As measured, unstrained PdS2 (Pbca) has a volume of 18.99 Å³/atom (diffraction). PdS2 (Pbca, #61) (-2.4% biaxial strain parallel to (001)) was studied in PBE+D3(BJ), where its volume equals 18.2 Å³/atom.
Within revPBE, Al2GaInN4 (P-42m, #111) is found to have a volume of 12.3 Å³/atom.
As measured, AlYO3 (P63/mmc) at ambient pressure has a volume of 12.34 Å³/atom (diffraction). AlYO3 (R-3c, #167) (P = 2.5 GPa) was studied in PET-OMAD-S (machine-learned potential), where its volume equals 9.9 Å³/atom.
ordered RuGe0.5Si0.5 (Pmn2_1, #31) was studied in MACE-MPA-0 (machine-learned potential), where its volume equals 14.4 Å³/atom.
When unstrained RuSr2O4 (I4/mmm) is measured, the volume is 13.60 Å³/atom (diffraction). Within DFT-PBE, layered perovskite RuSr2O4 (I4/mmm, #139) (-1% uniaxial deformation along [100]) is found to have a volume of 13.9 Å³/atom.
Within PET-OMAD-S (machine-learned potential), Al4SnZnO8 (C2/m, #12) is found to have a volume of 10.5 Å³/atom.
Within DFT-PBEsol, NbTlAlAs2 (P-4m2) is found to have a volume of 23.5 Å³/atom.
Sn3CGe2 (I-4m2, #119) was studied in PET-OMAD-S (machine-learned potential), where its volume equals 23.8 Å³/atom.
ordered NbAs0.5P0.5 (Imm2, #44) (+1.5% uniaxial deformation along [001]) was studied in DFT-PBE, where its volume equals 17.1 Å³/atom.
ZnCd2MgSe4 (Amm2, #38) was studied in DFT-PBEsol, where its volume equals 26.2 Å³/atom.
Within PET-OMAD-S (machine-learned potential), CuW3Ti2 (C2, #5) (P = 6 GPa) is found to have a volume of 14.8 Å³/atom.
Within SevenNet-l3i5+D3(BJ) (machine-learned potential), MgSn3O4 (Cm) (-1.2% uniaxial strain along [001]) (remark: doubtful: it relaxed to a cell whose proportions differ from the given one's by over 8%) is found to have a volume of 15.3 Å³/atom.
Within GFN1-xTB (tight binding), ordered In0.75Ga0.25N (Pm, #6) (+1% biaxial strain parallel to (010)) is found to have a volume of 16.3 Å³/atom.
Within MACE-MPA-0 (machine-learned potential), In3P2As (P3m1) is found to have a volume of 27.6 Å³/atom.
GeSi13 (R3m, #160) (+1.2% biaxial strain parallel to (0001)) was studied in PET-OMat-S (machine-learned potential), where its volume equals 21.0 Å³/atom.
As measured, PtZrSi (Pnma) has a volume of 16.17 Å³/atom (295 K, diffraction). Within PET-OMat-S (machine-learned potential), PtZrSi (F-43m, #216) is found to have a volume of 19.1 Å³/atom.